r²SCAN gives ScBe3N3 in No. 194 a calculated energy gap of 1.68 eV.
GGA-PBEsol gives Ga4RhRuNa2 in No. 123 a calculated energy gap of 0.00 eV.
r²SCAN gives NbTaS3 in No. 182 a calculated energy gap of 0.22 eV.
r2SCAN+rVV10 gives Mg13Sb9 in No. 166 a calculated energy gap of 0.82 eV.
r²SCAN gives Ru2Sc2Tm3 in No. 15 (remark: 4f levels left out) a calculated energy gap of 0.00 eV.
HSE predicts that Ag2O in No. 227 has a calculated energy gap of 2.16 eV. In the lab, Ag2O (Pn-3m) shows a band gap of 1.4 eV (direct, approximate).
r2SCAN+rVV10 predicts that TlSe2 in No. 122 has a calculated energy gap of 0.16 eV.
rev-vdW-DF2 predicts that BiSeBr in No. 164 has a calculated energy gap of 0.76 eV. As measured, BiSeBr (Pnma) has an optical gap of 1.54 eV (light polarised E perpendicular to c).
HSE predicts that ZnMg2O3 in No. 12 has a calculated energy gap of 4.97 eV.
HSE predicts that IrScS3 in No. 148 has a calculated energy gap of 1.62 eV.
HSE gives MnLi31O8SeCl15 in No. 3 a calculated energy gap of 4.29 eV.
r2SCAN+rVV10 gives InLi5Te3 in No. 63 a calculated energy gap of 0.28 eV.
r²SCAN gives ordered W0.375Mo0.625 in No. 25 a calculated energy gap of 0.00 eV.
HSE predicts that K2Ba3F8 in P-3m1 has a calculated energy gap of 7.63 eV.
r2SCANh gives Be8Mg7TlS16 in No. 81 a calculated energy gap of 1.31 eV.
r2SCAN+rVV10 predicts that Cs3BC7 in No. 20 has a calculated energy gap of 0.00 eV.
HSE06 with spin-orbit coupling gives zinc-blende BAs a calculated energy gap of 1.75 eV. Experiment gives it a band gap of 1.8 eV (approximate value).
HSE predicts that Ti11NiO24 in No. 12 has a calculated energy gap of 2.33 eV.
HSE gives AuInO2 in R-3m a calculated energy gap of 1.04 eV.
HSE predicts that AlLuO3 in No. 62 has a calculated energy gap of 7.76 eV.
HSE predicts that Ga3AsS3 in No. 8 has a calculated energy gap of 2.09 eV.
HSE06 with spin-orbit coupling predicts that vacancy-ordered double perovskite Cs2TeI6 has a calculated energy gap of 1.74 eV. Experiment gives it an optical gap of 1.59 eV (UV-vis reflectance).
HSE gives NiBiNaTeO6 in No. 7 a calculated energy gap of 3.83 eV.
HSE gives Bi2Ca5O2 in No. 74 a calculated energy gap of 1.63 eV.
DD-RSH-CAM with spin-orbit coupling predicts that Nb2Ba4O9 in No. 176 has a calculated energy gap of 6.73 eV.
HSE predicts that TaCuSe2 in No. 186 has a calculated energy gap of 0.27 eV.
r²SCAN predicts that YGeTe3 in No. 162 has a calculated energy gap of 1.01 eV.
HSEsol gives AlZn16Cd15PTe31 in No. 8 a calculated energy gap of 1.77 eV.
HSE predicts that BeMgF4 in No. 141 has a calculated energy gap of 10.35 eV.
HSE gives Ca8Ba4H21F3 in No. 189 a calculated energy gap of 3.90 eV.
HSE predicts that andalusite-type Al2GeO5 has a calculated energy gap of 5.74 eV.
r2SCAN+rVV10 gives Ba7ZrB6O18 in No. 148 a calculated energy gap of 4.58 eV.